Computed values

BaNiO3 (barium nickelate) (P6_3mc, No. 186) / DFT (r2SCAN) (remark: doubtful) / calculated widest gap near the Fermi level: 1.666 eV / calculated gap between filled and empty levels: 1.666 eV
In5GaP4As2 (P3m1, No. 156), O_i^{0} defect, supercell of 36 atoms / hybrid DFT (HSE06) / calculated widest gap near the Fermi level: 1.150 eV / calculated gap between filled and empty levels: 1.150 eV
BeGaAlTe4 (I-4, No. 82), Al_Ga^{0} defect, supercell of 35 atoms / DFT (PBEsol) / calculated widest gap near the Fermi level: 0.968 eV / calculated gap between filled and empty levels: 0.968 eV
KCr3O8 (P-1, No. 2), O_i^{0} defect, supercell of 36 atoms / SCAN+rVV10 / calculated widest gap near the Fermi level: 1.231 eV / calculated gap between filled and empty levels: 1.231 eV
ScIn2Ga2N5 (Cm, No. 8) / DFT (r2SCAN) / calculated widest gap near the Fermi level: 1.456 eV / calculated gap between filled and empty levels: 1.456 eV
Sr3Ti2SnO9 (P-3m1, No. 164), Fe_Ti defect, on 1 of 4 sublattice sites / hybrid DFT (HSE06) / calculated widest gap near the Fermi level: 2.120 eV / calculated gap between filled and empty levels: 0.000 eV / net spin moment of the cell: 4 μB / largest spin moment on one atom: 3.800 μB
NaCaCrH6 (F-43m), Mn substituting for Cr, 1 in 4 / hybrid DFT (HSE06) (remark: doubtful) / calculated widest gap near the Fermi level: 2.326 eV
trirutile zinc tantalate / RS-DDH / calculated widest gap near the Fermi level: 4.755 eV / calculated gap between filled and empty levels: 4.755 eV; vs experiment: ZnTa2O6 (Pbcn): band gap = 4.36 eV
InGa3Al3Sb7 (Imm2, No. 44), V_Ga^{0} defect (site 1 of 3), supercell of 28 atoms / hybrid DFT (HSE06) (remark: doubtful: the run may have ended in a false, metastable or unconverged electronic or spin state) / calculated widest gap near the Fermi level: 0.658 eV
Sn2ZnO3 (Pmmn, No. 59), V_O^{0} defect (next to 2 Sn and 2 Zn), supercell of 24 atoms / DFT (LDA) / calculated widest gap near the Fermi level: 0.270 eV / calculated gap between filled and empty levels: 0.270 eV
RbInP (C2/m, No. 12) / DFT (PBEsol) / calculated widest gap near the Fermi level: 0.610 eV / calculated gap between filled and empty levels: 0.610 eV
KAgRuCl6 (P312) / HSE03 / calculated widest gap near the Fermi level: 1.206 eV / calculated gap between filled and empty levels: 1.183 eV / largest spin moment on one atom: 1.506 μB
pyrite-type SiN2, Pt_Si defect, with 25% platinum / TPSS / calculated widest gap near the Fermi level: 2.578 eV / calculated gap between filled and empty levels: 2.578 eV
rutile GeO2 (P42/mnm), Bi substituting for Ge, 1 in 8 / DFT (r2SCAN) / calculated widest gap near the Fermi level: 0.553 eV / calculated gap between filled and empty levels: 0.000 eV; vs experiment: undoped GeO2 (rutile, P42/mnm): band gap = 4.68 eV
CdHgSSe (Cm, No. 8), Cd_Hg^{0} defect (next to 3 S and 1 Se), supercell of 32 atoms / M05 / calculated widest gap near the Fermi level: 2.098 eV / calculated gap between filled and empty levels: 2.098 eV
cubic zirconium vanadate (Pa-3, No. 205), La_Zr defect, on 1 of 4 sublattice sites / DFT (PBEsol) / calculated widest gap near the Fermi level: 2.622 eV / calculated gap between filled and empty levels: 0.000 eV; vs experiment: undoped ZrV2O7 (Pa-3): optical gap = 2.05 eV (ceramic, 298 K, UV-vis absorption)
CaMnF6 (Fm-3m), Sb substituting for Ca, 1 in 4 / hybrid DFT (HSE06) / calculated widest gap near the Fermi level: 4.481 eV / calculated gap between filled and empty levels: 4.481 eV / net spin moment of the cell: 15 μB / largest spin moment on one atom: 3.764 μB
TiIrZnGa (F-43m, No. 216), Sn_Ga defect, on 1 of 8 sublattice sites / hybrid DFT (HSE06) (remark: doubtful) / calculated widest gap near the Fermi level: 0.410 eV / net spin moment of the cell: 0.249 μB / largest spin moment on one atom: 0.045 μB
MgZn3S4 (I-42m, No. 121), Cl_S defect, on 1 of 16 sublattice sites / hybrid DFT (HSE06) (remark: doubtful) / calculated widest gap near the Fermi level: 3.377 eV; vs experiment: Zn0.75Mg0.25S (alloy, P63mc): band gap = 3.95 eV (film, 300 K, optical transmission)
MnSe (I-4m2), neutral Se vacancy, 32-atom cell / hybrid DFT (HSE06) / calculated widest gap near the Fermi level: 2.479 eV / calculated gap between filled and empty levels: 2.479 eV / net spin moment of the cell: 0.000 μB / largest spin moment on one atom: 4.502 μB; vs experiment: undoped MnSe (NaCl type, Fm-3m): band gap = 2.5 eV
arsenopyrite-type iridium pernitride, Hf_Ir defect, on 1 of 16 sublattice sites / vdW-DF / calculated widest gap near the Fermi level: 0.216 eV / calculated gap between filled and empty levels: 0.000 eV
beta-vanadium pentoxide, Ag_V defect (4-fold site), on 1 of 8 sublattice sites / HSE06+D3(BJ) / calculated widest gap near the Fermi level: 2.185 eV / calculated gap between filled and empty levels: 2.185 eV; vs experiment: undoped V2O5 (orthorhombic layered (Pmmn)): optical gap = 2.38 eV (optical reflectance)
SrCu2O2 (I4_1/amd, No. 141) / hybrid DFT (HSE06) / calculated widest gap near the Fermi level: 3.232 eV / calculated gap between filled and empty levels: 3.232 eV; vs experiment: band gap = 3.3 eV (298 K)
InGa6As7 (I-4m2, No. 119), In_As^{0} defect (site 1 of 4), supercell of 28 atoms / hybrid DFT (HSE06) / calculated widest gap near the Fermi level: 0.294 eV / calculated gap between filled and empty levels: 0.000 eV / largest spin moment on one atom: 0.000 μB
Pb7STe6 (C2/m) / SCAN+rVV10 / calculated widest gap near the Fermi level: 0.789 eV / calculated gap between filled and empty levels: 0.789 eV
KMgAgSe2 (C2/m, No. 12), Ca_Mg defect, on 1 of 6 sublattice sites / hybrid DFT (HSE06) / calculated widest gap near the Fermi level: 2.802 eV / calculated gap between filled and empty levels: 2.802 eV
Tl3TaS3Se (R3m, No. 160), V_Tl^{0} defect, supercell of 32 atoms / DFT (LDA) / calculated widest gap near the Fermi level: 2.211 eV / calculated gap between filled and empty levels: 0.000 eV
MgCd3Hg2S6 (Cm), Au substituting for Hg (site 1 of 2), 1 in 6 / hybrid DFT (HSE06) / calculated widest gap near the Fermi level: 0.981 eV / calculated gap between filled and empty levels: 0.416 eV / net spin moment of the cell: 1 μB / largest spin moment on one atom: 0.288 μB
Cd3SeTe2 (Cm, No. 8), Bi_Te defect (site 3 of 4), on 1 of 12 sublattice sites / hybrid DFT (HSE06) / calculated widest gap near the Fermi level: 0.749 eV / calculated gap between filled and empty levels: 0.000 eV
Na2PbI4 (Cmmm, No. 65), Ag_Pb defect, on 1 of 4 sublattice sites / DFT (r2SCAN) / calculated widest gap near the Fermi level: 2.905 eV / calculated gap between filled and empty levels: 0.000 eV
AsP, Sb substituting for As in a sheet, 1 in 16 / HISS / calculated widest gap near the Fermi level: 2.746 eV / calculated gap between filled and empty levels: 2.746 eV
β-KP2SbSe6 (P21), Ca substituting for K, 1 in 4 / DFT (r2SCAN) / calculated widest gap near the Fermi level: 1.736 eV / calculated gap between filled and empty levels: 0.000 eV